Formula	Space group	System	lab value	Theory	Volume [A^3/atom]
W2V2SSe7	P3m1, #156	-	-	rVV10	21
Y2PdGe	Amm2, #38	-	-	SCAN	23
Na2TlInBr4	P2/m	+1.5% uniaxial strain along [100]	-	HSE	32
Zr2Co3Al	R-3m	-	-	PET-OMat-S (machine-learned potential)	14
Mg2HfZr7Zn2	I4mm	+2% uniaxial strain along [001]	-	GGA-PBEsol	21
Bi3InO	Pm-3m, #221	-	-	GGA-PBEsol	25
NbPdS2	P-6m2, #187	-	-	r²SCAN	18
ZnSiO3	Amm2, #38	-	ZnSiO3 (C2/c): volume = 11.05 Å³/atom (diffraction)	PBE0+SOC	13
HfGe2	Cmcm, #63	-	volume = 18.03 Å³/atom (diffraction)	HSE	18
rhombohedral CsGeBr3	-	-	-	SOGGA	32
Ga2Al4N5P	P3m1, #156	+0.75% isotropic strain within the (11-20) plane	-	r2SCAN+rVV10	12
Sc2GeSnO6	R3, #146	-	-	GGA-PBEsol	12